First-principles data

We ran vdW-DF on LiNbCl6 (space group R-3) (uniaxially strained by -2.4% along [0001]) and found that its volume per atom is 25.0 Å³ per atom. We ran DFT-PBEsol on ordered W0.5Mo0.5Si2 (space group P2) (+1% biaxial strain parallel to (001)) and found that its volume per atom is 13.5 Å³ per atom. When 4H-SiC (uniaxially strained by -0.8% along [0001]) is calculated with GFN1-xTB (tight binding), the volume per atom is 11.2 Å³ per atom. Experimentally, unstrained SiC (R3m) has a volume of 10.33 Å³/atom (diffraction). We ran DFT-PBE on MnFe3 (space group Pmm2) (+0.8% biaxial strain in the (010) plane) and found that its volume per atom is 10.5 Å³ per atom. When ordered Cd0.5Zn0.5PtF6 (space group P-1) (-1.5% biaxial strain parallel to (001)) is calculated with SevenNet-0+D3(BJ) (machine-learned potential), the volume per atom is 13.2 Å³ per atom. When TaMo3S8 (space group P-6m2) (uniaxially strained by +3% along [0001]) is calculated with GFN1-xTB (tight binding) (remark: doubtful: it relaxed to a cell whose proportions differ from the given one's by over 8%), the volume per atom is 18.1 Å³ per atom. We ran DFT-r2SCAN on hexagonal WN (space group P-6m2) and found that its volume per atom is 10.3 Å³ per atom. Experimentally, it has a volume of 10.23 Å³/atom (diffraction). When Sc3NiBC3 (space group Cm) is calculated with SevenNet-0 (machine-learned potential), the volume per atom is 11.6 Å³ per atom. When TaW3Mo2N6 (space group P3m1) (+1.6% biaxial strain parallel to (0001)) is calculated with PET-OMat-S (machine-learned potential), the volume per atom is 10.6 Å³ per atom. We ran EAM (force field) on NiAl7 (space group C2/m) (-1.5% biaxial strain in the (001) plane) and found that its volume per atom is 15.0 Å³ per atom. We ran rVV10 on ordered Hf0.5Zr0.5O2 (space group Pc) (-1.5% biaxial strain parallel to (001)) and found that its volume per atom is 11.4 Å³ per atom. When ordered SrZr0.5Ti0.5O3 (space group I4/m) is calculated with DFT-PBE, the volume per atom is 13.3 Å³ per atom. We ran DFT-PBEsol on AgAl4 (space group P-6m2) (+2% biaxial strain parallel to (11-20)) and found that its volume per atom is 16.6 Å³ per atom. When ordered Sc0.5Ga0.5N (space group P-4m2) is calculated with revPBE, the volume per atom is 13.6 Å³ per atom. We ran DFT-PBE on Pt2CuAl6 (space group I4/mmm) (-0.75% biaxial strain in the (001) plane) and found that its volume per atom is 17.0 Å³ per atom. We ran DFT (LDA) on rock-salt PbSe (space group Fm-3m) and found that its volume per atom is 27.6 Å³ per atom. As measured, PbSe (Fm-3m) has a volume of 28.45 Å³/atom (120 K, diffraction).